Task: estimate the LDA result for S-site Sb (Sb(S)) (site 1 of 2) in a sheet of ordered GeS0.5Se0.5 (25% Sb) (remark: doubtful: the moment doesn't fit the electron count, so bands are partly filled on this k-mesh).
Answer: total spin magnetic moment of the cell 0.544 μB and maximum atom-resolved spin moment 0.126 μB

Task: estimate the MACE-MPA-0 (machine-learned potential) result for ZnGeHfSnO6 in R3.
Answer: maximum zone-centre phonon frequency ω_max of the modelled cell 721.5 1/cm

Task: estimate the PBEsol result for ordered FeGe0.5Si0.5(010) surface in Pmn21 (16.5 Å film).
Answer: surface energy γ 2.3 J/m²

Task: estimate the LDA result for the (001) surface of TaNb2C3 in I4/mmm (13.4 Å film) (remark: doubtful: it includes the strain energy of another functional's geometry).
Answer: surface energy γ 1.8 J/m²

Q: What does MS2 give for Se-site Cl (Cl(Se)) (next to 3 Mo) in MoNbS2Se2 in P3m1 (1 in 8) (remark: doubtful: the average over energy may be far from the value at the Fermi level itself, and can even change the other way)?
A: The DOS near E_F (about ±0.4 eV) is 0.462 states/eV per atom.

Q: What does PBE give for AlNiAg(110) surface in I4mm (4.2 Å film)?
A: The WF is 4.3 eV.

Task: estimate the r²SCAN result for the (110) face of zinc selenide (ZnSe) (11.9 Å film).
Answer: electron affinity χ 3.7 eV
Measurements on the (110) surface of ZnSe (F-43m) find an electron affinity of 4.12 eV ((110) face, photoemission ionisation energy minus band gap).

Task: estimate the PBEsol result for AuKS(100) surface in Cmcm (12.5 Å film).
Answer: surface energy γ 0.2 J/m²

Q: What does LDA give for a (111) film of HfIr3 (about 9 Å thick, with Zr for the outermost Hf)?
A: The WF is 5.1 eV.

Task: estimate the PBEsol+U result for ordered CuI0.25Br0.75 in P-43m.
Answer: orientationally averaged electronic relative permittivity ε_r,∞ 5.143, polarization-averaged long-wavelength refractive index 2.268 and birefringence (n_e − n_o) 0.000

Task: estimate the PBE result for the (110) surface of rock-salt TiN in Fm-3m (5.9 Å film) (remark: doubtful: it includes the strain energy of another functional's geometry).
Answer: surface energy γ 2.7 J/m²

Q: What does PBE give for Cd-site Mn (Mn(Cd)) in ordered Cd0.5Mg0.5S in P3m1 (1 in 9)?
A: The unit-cell parameter a is 4.109 Å, the c-axis lattice parameter is 6.646 Å, the average nearest-neighbor distance at the 4-coordinate dopant site is 2.418 Å and the change in average atomic volume is -1.043 %.

Q: What does PBE give for N substituting for C (site 2 of 3) in 6H-SiC in P63mc (4.17% N)?
A: The unit-cell parameter a is 3.091 Å, the c-axis lattice parameter is 15.16 Å, the average nearest-neighbor distance at the 4-coordinate dopant site is 1.929 Å and the change in average atomic volume is -0.440 %.

Task: estimate the PBE+D3(BJ) result for rhombohedral bismuth selenide.
Answer: mean atomic volume 28 Å^3/atom
Experiment gives Bi2Se3 (R-3m) a volume of 28.38 Å³/atom (diffraction).

Q: What does HSE06@PBE give for a two-dimensional structure of BiSbTe3 in C2/m (2 layers)?
A: The electron affinity χ is 4.2 eV.

Task: estimate the PBEsol result for Sc2YN3 in Immm (remark: without LO-TO splitting).
Answer: highest Γ-point phonon frequency 547 1/cm

Q: What does PBE give for ordered Si1.5Ge0.5C(100) surface in I-4m2 (6.6 Å film)?
A: The DOS near E_F (about ±0.2 eV) is 0.202 states/eV per atom.

Task: estimate the r²SCAN result for α-zirconium(11-20) surface in P63/mmc (8.0 Å film).
Answer: surface energy γ 1.8 J/m²
As measured, Zr (α (hcp), P63/mmc) has a mean surface energy of 1.9 J/m².

Task: estimate the PBEsol result for Cu2AgCo in P3m1.
Answer: net magnetization 0.4 μ_B/atom

Q: What does WC give for the (001) surface of WGe2 in I4/mmm (12.3 Å film)?
A: The DOS near E_F (about ±0.2 eV) is 0.699 states/eV per atom.

Q: What does vdW-DF-C09 give for CuPt-ordered InAs0.5Sb0.5(11-20) surface in R3m (8.8 Å film)?
A: The electron affinity χ is 3.8 eV.

Q: What does LDA give for a neutral Se vacancy (next to 3 W) in WTaSe4 in P-6m2 (24-atom cell, from the pure elements) (remark: doubtful: it includes the strain energy of another functional's geometry)?
A: The E_form is 4.0 eV.

Q: What does PBE give for cubic perovskite potassium magnesium fluoride (remark: doubtful)?
A: The average distance from each atom to its closest neighbor is 2.193 Å.

Task: estimate the r²SCAN result for a neutral Ba self-interstitial (Ba(i)) in trigonal barium disilicide (54-atom cell).
Answer: greatest distance moved by any host atom 0.932 Å

Task: estimate the revPBE result for a neutral missing Si atom (V(Si)) (site 8 of 8) in Sn3Si4 in Cm (42-atom cell, Si-rich) (remark: doubtful: it includes the strain energy of another functional's geometry).
Answer: E_form -1.3 eV

Task: estimate the RPBE result for hR6-calcium disilicide.
Answer: DOS near E_F (about ±0.4 eV) 0.178 states/eV per atom

Task: estimate the PBEsol result for the (110) surface of TaAs2 in C2/m (12.5 Å film).
Answer: surface energy γ 1.6 J/m²

Task: estimate the HSE03 result for a sheet of Sn2SSe in P21/m (1 layer).
Answer: calculated minimum direct energy gap 1.484 eV

Task: estimate the PW91 result for the (001) face of selenium monosulfide (SeS) in P4/mmm (8.2 Å film).
Answer: calculated energy band gap 0.0 eV

Task: estimate the PBEsol result for wurtzite zinc telluride.
Answer: unit-cell parameter a 4.278 Å, c-axis lattice parameter 7.042 Å, ρ_calc 5.742 g/cc, average distance from each atom to its closest neighbor 2.625 Å and Zn–neighbour distance averaged over the 4 closest atoms 2.627 Å
Experiment gives it a = 4.31, c = 7.09 Å (wurtzite, 298 K). Experiment gives ZnTe (cubic, F-43m) a density of 5.636 g/cm³ (single crystal, 298 K).

Task: estimate the r²SCAN result for Au-site Cd (Cd(Au)) (next to 5 In and 3 Sn) in SnIn3Au2 in R-3m (25% Cd).
Answer: DOS near E_F (about ±0.4 eV) 0.342 states/eV per atom

Q: What does HSE06@PBE give for a two-dimensional structure of ordered W0.5Mo0.5S1.5Se0.5 in Cm (2 layers)?
A: The calculated energy band gap is 1.6 eV.